DFT results

crystal & space group & system & functional & remark & result & measured \\
\hline
CoSi2 & P6/mmm & at 4 GPa & GFN1-xTB (tight binding) & - & relative enthalpy ΔH vs. the P$\bar{3}$m1 polymorph 291.9 meV atom⁻¹ & - \\
ZnO & F-43m & - & r2SCAN+D3(BJ) & doubtful: it includes the strain energy of another functional's geometry & E − E$_{WZ}$ 8.70 meV atom⁻¹ & - \\
HgCdPCl & Pmm2, no. 25 & +1.2% biaxial strain in the (010) plane & MACE-MPA-0 (machine-learned potential) & - & volume 30.0 Å³ per atom & - \\
ZnCd$_4$Te$_5$ & Cm, no. 8 & -1.5% biaxial strain in the (001) plane & PBEsol & - & reciprocal of the direction-averaged inverse hole effective mass 0.150 mₑ; strain energy per atom 2.827 meV atom⁻¹; average in-plane stress (tensile positive) -0.879 GPa & - \\
GaIn$_2$As$_2$Sb & P3m1, no. 156 & +1.8% shear strain between [1-100] and [0001] & LDA & - & density of electronic states g(E) within roughly 0.2 eV on either side of the Fermi level 0.070 states/eV per atom & - \\
GeSiO$_4$ & Cm, no. 8 & Cm order with 75% unlike pairs & MACE-MPA-0 (machine-learned potential) & - & volume 19.3 Å³ per atom & - \\
Ag$_3$SCl & R3, no. 146 & - & PBEsol & - & CBM effective mass 0.24 mₑ & - \\
ZrSb$_2$ & Fddd, no. 70 & -1.5% biaxial strain in the (100) plane & PBE & - & volume 23.1 Å³ per atom & unstrained ZrSb2 (Pnnm): volume 24.13 Å³/atom (diffraction) \\
SnTiSr$_2$O$_6$ & P4/mmm, no. 123 & at 2.5 GPa & PBEsol & - & a 5.596 angstrom; unit-cell parameter c 3.974 angstrom; density 5.841 g/cm³; average nearest-neighbor distance 2.120 angstrom & - \\
BVO$_4$ & I$\bar{4}$, no. 82 & +0.8% uniaxial strain along [110] & PBEsol & - & volume 15.2 Å³ per atom & - \\
InNi$_4$Mn$_2$Sb & R$\bar{3}$m, no. 166 & +1% biaxial strain in the (0001) plane & PBE & - & strain perpendicular to the (0001) plane -0.655 % & - \\
Al$_2$PBi & R3m, no. 160 & - & PBEsol & - & total DOS at the Fermi energy 0.032 states/eV per atom & - \\
PbZnNi$_2$ & Fm$\bar{3}$m, no. 225 & - & PET-OMat-S (machine-learned potential) & without LO-TO splitting & highest-frequency Γ mode without LO–TO splitting 163 1/cm & - \\
InLiNCl & R3m, no. 160 & - & PBE+D3(BJ) & - & enthalpy of formation -0.72 eV/atom & - \\
h-BN & P6$_3$/mmc, no. 194 & at 1.5 GPa & GW (G₀W₀@PBE) & - & calculated min. direct gap 4.909 eV & BN (hexagonal (h-BN), P63/mmc): smallest direct gap 6.4 eV (film, 300 K, photocurrent spectroscopy) \\
SnSSe & - & two-dimensional (2D) nanosheet & r2SCAN & doubtful & conduction band minimum below the vacuum level 5.36 eV & - \\